Calculated properties

At the rev-vdW-DF2 level, sudovikovite (PtSe2) shows a density of states within about 0.2 eV of the Fermi level of 0.244 states/eV per atom. At the SevenNet-0+D3(BJ) (machine-learned potential) level, tetragonal perovskite SrHfO3 shows a formation energy of -3.52 eV/atom. Measurements on SrHfO3 (monoclinic) find a formation enthalpy of -1783.6 kJ/mol (298 K). According to r2SCAN, MgCdZn4O6 [P2/m, #10] ((001)-plane biaxial strain: +0.8%) has a theoretical band gap of 1.23 eV. At the PBE level, Co [Fm-3m, #225] (+1.5% [111] uniaxial strain) shows a magnetic moment of 1.67 μB/atom. In the lab, unstrained Co (fcc, Fm-3m) shows a saturation moment per atom of 1.739 μB. According to PBE, Mg3MnNi2 [Fd-3m, #227] has a volume of 15.6 Å³/atom. At the PBEsol level, ZrMoC2 [P4/mmm, #123] shows a lowest optical phonon at the zone centre (negative if imaginary) of 175.4 cm⁻¹. At the GLLB-SC level, a freestanding sheet of ordered InCl0.5Br0.5 (under an in-plane biaxial strain of +1%) shows an electron effective mass of 0.37 m_e. At the r2SCAN level, orthorhombic Ca2Si (-1% [010] uniaxial strain) shows a volume of 27.5 Å³/atom. According to rSCAN, GePb3C3Sn [Pmm2, #25] has a volume of 20.9 Å³/atom. According to PBE+D3(BJ), WMoSe2Te2 [P-6m2, #187] ((0001)-plane biaxial strain: -2.25%) has a lowest optical phonon at the zone centre (negative if imaginary) of 31.44 cm⁻¹. According to PBEsol, La3YO6 [Cm, #8] ((001)-plane biaxial strain: -1%) (remark: doubtful) has a hole mass (harmonic mean over directions) of 2.012 m_e. At the SevenNet-0 (machine-learned potential) level, Sn3Se2Te [P-3m1, #164] ((0001)-plane biaxial strain: -0.75%) (remark: without LO-TO splitting) shows a highest zone-center phonon of 162 cm-1. At the HSE06@PBE level, rhombohedral KNbO3 [R3m, #160] shows a theoretical smallest direct gap of 5.174 eV. According to PBE+D3(BJ), ScPS2Te2 [C2] (on the lattice of AlPS2Te2) has a theoretical band gap of 0.91 eV. According to PET-OMat-S (machine-learned potential), Na3Cr3GeO8 [P2/m] has a shear modulus (Hill average) of 64.38 GPa, a Young's modulus (Hill average) of 159.7 GPa, a Poisson's ratio (Hill average) of 0.240, a longitudinal speed of sound in a polycrystal of 6.742 km/s, a transverse speed of sound in a polycrystal of 3.941 km/s and an elastic Debye temperature of 578.7 K. At the PET-OMat-S (machine-learned potential) level, PbRuP2 [R3m, #160] (at a pressure of 4 GPa) shows a volume of 21.9 Å³/atom. According to LDA, LaYScBiO6 [Pm, #6] has a hole mass (harmonic mean over directions) of 2.246 m_e. At the PBEsol level, a freestanding sheet of ordered SnS1.25Se0.75 (remark: doubtful) shows an electron affinity of 5.21 eV. According to PBE, Ta2CN [P4/nmm, #129] ((100)-plane biaxial strain: +3%) has a volume of 11.5 Å³/atom. At the LDA level, sphalerite ZnTe (remark: without LO-TO splitting) shows a highest zone-center phonon of 190 cm-1. Measurements on ZnTe (F-43m) find a highest zone-centre phonon of 177 cm⁻¹ (zinc blende, single crystal, 300 K, off-resonance Raman). At the PBEsol level, CoTi [Pm-3m, #221] shows a volume of 12.7 Å³/atom. At the PBE level, CuBiTe2 [R3m, #160] (at a pressure of 2 GPa) shows a lattice constant a of 4.369 Å, a lattice constant c of 23.05 Å, a density of 6.898 g/cm³, a mean distance to the nearest neighbour of 2.700 Å, a shortest distance from Cu to its first shell of neighbours of 2.530 Å and a longest distance from Cu to its first shell of neighbours of 2.695 Å. According to PBEsol, HfSiO4 [F-43m, #216] has a volume of 23.0 Å³/atom. Measurements on HfSiO4 (I41/amd) find a volume of 10.73 Å³/atom (diffraction). At the MACE-MPA-0 (machine-learned potential) level, ordered W0.5Mo0.5N [P3m1, #156] shows a bulk modulus of 203 GPa.